crystal	symmetry	system	method	remark	result	lab value
ordered Sr₀.₅Ca₀.₅I₂	P2/m	biaxial ε∥ = +1%, (100) plane	HSE06+D3	-	first-shell I bond distance (max.) 3.292 angstrom; lattice strain perpendicular to the (100) planes -0.900 %	-
ordered Zr₀.₂₅Ti₀.₇₅S₂	R-3m	at 1.5 GPa	GFN1-xTB (tight binding)	-	theoretical band-gap energy 0.19 eV	-
CuGeBi	P3m1	-	PET-OMat-S (machine-learned potential)	-	V/N 21.8 Å³/atom	-
Pd₃Rb₂Se₄	Fmmm	-	r²SCAN	-	V/N 27.4 Å³/atom	-
Au₃PO₄	P-3m1	-	r2SCAN+D3(BJ)	-	density of states within about 0.4 eV of the Fermi energy 0.506 states/eV per atom	-
Ti3Pd	Pm-3n	-	vdW-DF-cx	doubtful: the average over energy may be far from the value at the Fermi level itself, and can even change the other way	density of states within about 0.2 eV of the Fermi energy 1.331 states/eV per atom	-
AgS	C2/m	-	PET-OMat-S (machine-learned potential)	-	V/N 20.1 Å³/atom	-
AlInS₃	Cmc2₁	-	HSE06+D3(BJ)	-	enthalpy of formation -1.06 eV atom⁻¹	-
InGa3PAs3	Amm2	-	TPSSh	-	theoretical direct gap Eg,dir 0.763 eV	-
Zn₂BaGe₂	I4/mmm	-	mBEEF	-	V/N 22.0 Å³/atom	-
beta-Ga2O3	C2/m	-	LDA	-	V/N 10.4 Å³/atom	volume = 10.44 Å³/atom (273 K, diffraction)
GaCuLaSr	F-43m	using the CaLaCuGa cell parameters	r²SCAN	-	mean nearest-neighbor separation 3.171 angstrom; average Sr-site bond length (8 nearest neighbors) 3.171 angstrom	-
Bi₂In₅Cs	P3m1	using the CsNa₅Bi₂ cell parameters	optB88-vdW	-	density of states within about 0.2 eV of the Fermi energy 0.620 states/eV per atom	-
Ta2NbRe	Fm-3m	-	r²SCAN	-	bulk resistivity at room temperature 8.0 μΩ-cm	-
AuRbCsF₆	Cm	biaxial ε∥ = +2%, (010) plane	PET-MAD-S 1.6 (machine-learned potential)	without LO-TO splitting	highest phonon wavenumber at q = 0 (without LO–TO splitting) 578 cm^-1	-
PbSi₄C₅	P3m1	-	AK13	-	conduction-band effective mass 0.47 m_e	-
InScYMg	F-43m	-	SG4	-	C44 62.88 GPa; isotropic Poisson ratio (VRH) 0.273	-
RuNb₃	Immm	-	rSCAN	-	density of states within about 0.2 eV of the Fermi energy 0.579 states/eV per atom; average Fermi velocity 5.368 10⁵ m/s	-
Ag₂MgSiTe₄	I-4	-	r2SCAN+rVV10	-	enthalpy of formation -0.31 eV atom⁻¹	-
tetradymite-type Sb₂SeTe₂	-	at 4 GPa	PBEsol+D3(BJ)-ATM	without LO-TO splitting	highest phonon wavenumber at q = 0 (without LO–TO splitting) 191 cm^-1	Sb2SeTe2 (rhombohedral tetradymite-type, R-3m) at ambient pressure: highest zone-centre phonon = 168 cm⁻¹ (300 K, polarised micro-Raman)
ordered Cd₀.₅Zn₀.₅Te	R3m	-	PBEsol	-	theoretical direct gap Eg,dir 0.701 eV	-
wurtzite zinc monoselenide	-	-	LDA	-	V/N 21.5 Å³/atom	volume = 22.39 Å³/atom (diffraction)
CuPt3Cd8	Pm-3m	-	PET-OMAD-S (machine-learned potential)	-	V/N 20.8 Å³/atom	-
Au₅Ti	Cmmm	at 5 GPa	PBEsol	-	net spin moment 0.10 Bohr magnetons per atom	-